{"compound": "Cu4SnSb", "space_group": "P4/mmm", "method": "HSE06", "E_f [eV/atom]": 0.05}
{"compound": "lutetium sulfide", "space_group": "C2/c", "method": "AM05", "computed energy band gap [eV]": 1.59, "experiment": "Lu2S3 (R-3c): band gap = 3.44 eV (295 K, optical absorption edge)"}
{"compound": "Pd2CuIn", "space_group": "P4/mmm", "system": "keeping the Ag2CuIn lattice", "method": "r2SCAN", "remark": "doubtful", "average vF [10⁵ m/s]": 4.843}
{"compound": "InAl2P2As", "space_group": "P3m1", "system": "biaxial ε∥ = +4.5%, (10-10) plane", "method": "r2SCAN", "total energy per atom referenced to zero strain [meV/atom]": 42.32, "average of the two in-plane principal stresses (tension taken as positive) [GPa]": 6.258}
{"compound": "TiAgB", "space_group": "Cmcm", "system": "biaxial ε∥ = -1.2%, (100) plane", "method": "MACE-MPA-0 (machine-learned potential)", "V/N [Å^3/atom]": 12.8}
{"compound": "NbRhNi", "space_group": "P63/mmc", "method": "PET-OMat-S (machine-learned potential)", "remark": "without LO-TO splitting", "highest optical phonon frequency at Γ [cm^-1]": 240}
{"compound": "Cs2GaScO4", "space_group": "P2/m", "method": "vdW-DF3-opt1", "direction-averaged hole mass mh (harmonic mean) [mₑ]": 0.874}
{"compound": "ordered PbSnS1.5Te0.5", "space_group": "Pmmm", "method": "LDA", "E_f [eV/atom]": -0.44}
{"compound": "SrAgI6", "space_group": "P-1", "method": "r2SCAN", "computed energy band gap [eV]": 0.00}
{"compound": "Ga2Al2BAs5", "space_group": "R3m", "system": "biaxial ε∥ = +1%, (10-10) plane", "method": "HSE06", "computed minimum direct energy gap [eV]": 0.764, "total energy per atom referenced to zero strain [meV/atom]": 2.285, "average of the two in-plane principal stresses (tension taken as positive) [GPa]": 1.715}
{"compound": "CGe2Si5", "space_group": "P3m1", "system": "shear strain of +0.75% between the [11-20] and [1-100] directions", "method": "PBEsol", "computed energy band gap [eV]": 0.00}
{"compound": "MgTiRhAl", "space_group": "F-43m", "method": "optB88-vdW", "V/N [Å^3/atom]": 15.5}